Calculated properties

formula; symmetry; functional; formation energy [eV/atom]; lab value
FeN2Y; P4/mmm; DFT-r2SCAN; -1.01; -
CuGaMnNi3; C2; DFT-r2SCAN; -0.16; -
F6K2Pt; P-3m1; DFT-HSE06; -2.26; formation enthalpy = -2055 kJ/mol, or -2.367 eV per atom (at 298 K, by solution calorimetry)
Gd2O11Os2; I4/mmm; DFT-r2SCAN; -1.73; -